Calculated properties

[PET-OMat-S+D3(BJ) (machine-learned potential)] WMo3S8 (Imm2): polycrystalline shear modulus in the Voigt-Reuss-Hill approximation = 36.68 GPa, VRH-averaged elastic modulus E = 91.23 GPa, Poisson's ratio (Voigt–Reuss–Hill average) = 0.243
[r2SCAN] In2GaAlN4 (Cm): harmonic mean of the directional hole effective masses = 0.323 m_0
[PBE] ZnGe2HfO5 (P3m1) (remark: doubtful: it includes the strain energy of another functional's geometry): formation energy = -1.73 eV atom⁻¹
[MEAM (force field)] FeCo4Ni3 (P-4m2): elastic constant C44 = 99.42 GPa, Poisson's ratio (Voigt–Reuss–Hill average) = 0.309, v_L (polycrystal) = 5.995 km/s, transverse sound velocity v_t of the polycrystalline aggregate = 3.149 km/s, Debye temperature Θ_D from the average sound velocity = 469.1 K
[PBE] AgCuMn2As2 (Pm), -0.75% [100] uniaxial strain: longest As–neighbour distance in the first coordination sphere = 2.858 Å, avg. transverse strain ε_T = 0.225 %
[PET-OMat-S (machine-learned potential)] PdPtGeSi (Pm) (remark: without LO-TO splitting): maximum zone-center phonon frequency (no LO-TO splitting) = 367 1/cm
[PBE] IrCuAl2 (P4/mmm): volume = 13.5 Å^3/atom
[LDA] W3ReSe8 (P-6m2), 3 GPa (remark: doubtful: the average over energy may be far from the value at the Fermi level itself, and can even change the other way): density of states within about 0.4 eV of the Fermi energy = 0.237 states/eV per atom
[PBE] beta′-ZnAg (Pm-3m): volume = 16.2 Å^3/atom; vs experimental value: volume = 15.72 Å³/atom (diffraction)
[PBE] In4Sb3As (P-43m): H_V (empirical estimate) = 2.946 GPa, v_L (polycrystal) = 3.483 km/s, transverse sound velocity v_t of the polycrystalline aggregate = 1.905 km/s, Debye temperature Θ_D from the average sound velocity = 193.8 K
[r2SCAN] hexagonal sodium antimonide (P63/mmc), +1.5% isotropic strain within the (0001) plane: average electron effective mass = 0.11 m_0
[mBJ] Y2AlN3 (Immm): average electron effective mass = 0.38 m_0